Crystal	Space group	Case	Method	Remark	Result	experimental value
Ni7Mn	Fm-3m	double counting: fixed, kelvin: 600	r2SCAN+DMFT at 600 K with a fixed double counting, paramagnetic	-	Eg (DMFT, paramagnetic) 0.0 eV; largest long-lived local moment along one axis in paramagnetic DMFT 3.48 μ_B; maximum root-mean-square z component of the instantaneous local moment in DMFT 3.65 μ_B	-
MoAl2O6	P4_2/mnm	-	the study of doping limits (r2SCAN+rVV10, against HSE06's band edges)	-	CBM energy minus n-type Fermi-level pinning energy -0.42 eV; p-type Fermi level limit above Ev 1.39 eV	-
UAgF6	P4_2/mcm	-	HSE	-	computed electronic band gap 3.8 eV	-
Al4InSb5	Imm2	(100) facet	r²SCAN	on (100), with the saddle 0.09 eV below the gas	dissociative adsorption barrier of gas-phase NH3 (r2SCAN) 0.00 eV	-
VMnTe3	R-3	(11-23) facet	r2SCAN+rVV10	-	γ_surf 0.5 J/m2	-
RuTcZr2	Fm-3m	-	r²SCAN	-	mass density 9.10 g/cm³; energy relative to competing phases -11 meV per atom; E_coh 6.58 eV/atom; total DOS at the Fermi energy 0.41 per eV per atom	-
RuAl24B7N32	P1	-	HSE	-	computed electronic band gap 2.4 eV	-
Zr4MgN5	I4/m	-	GGA-PBEsol	-	shear modulus μ 169 GPa; modulus of elasticity 412 GPa	-
Pd4Zr3	R-3	(3-2-12) facet	r2SCAN+rVV10	-	γ_surf 1.9 J/m2	-
BiAl8Ga7Sb16	P1	-	HSEsol	-	total magnetic moment per atom 0.0 μB/atom	-
cubic perovskite strontium titanate	-	(110) facet	r2SCAN+rVV10	-	γ_surf 1.5 J/m2	-
Ba3WN4	Pbca	-	HSE	-	computed min. direct gap 2.93 eV; mass density 6.23 g/cm³; energy relative to competing phases -193 meV per atom	-
MgBeSi2As4	I-4	-	DD-r2SCANH with spin-orbit coupling	-	computed electronic band gap 1.9 eV	-
Y2SiTe	R-3m	-	r2SCAN+rVV10	-	volume 27 Å³ per atom	-
Sc5ZrN4	C2/m	-	r2SCAN+rVV10	-	shear modulus μ 110 GPa; modulus of elasticity 267 GPa	-
PbCuTm	P6_3mc	(0001) facet	r²SCAN	-	γ_surf 1.4 J/m2	-
Hf2AlC MAX phase	P63/mmc	neutral Al vacancy, Al-rich	r²SCAN	-	energy of formation 2.9 eV	-
Ta5HfC6	C2/m	-	GGA-PBEsol	-	E_form -0.7 eV/atom	-
L12 ZrAl3	Pm-3m	-	r²SCAN	-	E_form -0.5 eV/atom	ZrAl3 (I4/mmm): formation enthalpy -206 kJ/mol (at 298 K, by solution calorimetry)
LuNaTe2	R-3m	-	r2SCAN+rVV10	-	volume 30 Å³ per atom	-
RbC4O3N2H4I	P2_1/c	-	r²SCAN	-	shear modulus μ 6 GPa; modulus of elasticity 14 GPa	-
Pt2Se3	R-3m	(0001) facet	r²SCAN	-	ΔE_OH* (r2SCAN) 1.85 eV; ΔE_OOH* (r2SCAN) 5.16 eV; r2SCAN adsorption energy difference (OH minus OOH) -3.311 eV	-
TaW3	Fm-3m	-	r2SCAN+rVV10	-	E_form -0.1 eV/atom	-
Ni5ThSi3	Pnma	(100) facet	the study of adsorption in HSE06 (starting from r2SCAN's structures)	-	energy of hydrogen adsorption with the Heyd–Scuseria–Ernzerhof (HSE06) functional -0.79 eV; adsorption energy E_ads of CO calculated with the HSE06 hybrid functional -1.711 eV; HSE06-calculated ΔE_H* − ΔE_CO* 0.92 eV	-